Computed values

In the lab, Ga2O3 (C2/m) shows a smallest direct gap of 4.76 eV (β, monoclinic). Within DD-r²SCANH with spin-orbit coupling, beta-Ga2O3 [C2/m] (on the r2SCAN structure) is found to have a theoretical E_g^dir of 5.50 eV.

Within HSE06, cubic silicon pyrophosphate [Pa-3] is found to have a theoretical E_g^dir of 7.97 eV.

Cs2ZnGe3S8 [P21/c] (at the r2SCAN+rVV10 geometry) was studied in PBE0 (remark: it relaxed far from the starting structure), where its theoretical E_g^dir equals 4.00 eV.

Measurements on PtS (P42/mmc) find a band gap of 0.64 eV (tetragonal, B17, polycrystal, thermal gap, p-type). tetragonal platinum monosulfide (at the r2SCAN geometry) was studied in LC-ωPBE, where its theoretical E_g^dir equals 6.38 eV.

defect chalcopyrite ZnGa2S4 [I-4] (on the r2SCAN structure) was studied in r²SCAN0, where its theoretical E_g^dir equals 4.54 eV.

In experiments on HgCr2S4 (Fd-3m), the optical gap is 1.4 eV (optical absorption edge). HgCr2S4 [Fd-3m] was studied in HSE06, where its theoretical E_g^dir equals 1.16 eV.

Within HSE06+D3, monazite-type strontium chromate is found to have a theoretical E_g^dir of 4.46 eV.

Cs2In2(Te4O10)(TeO3)2 [P-1] was studied in vdW-DF2, where its theoretical E_g^dir equals 2.91 eV.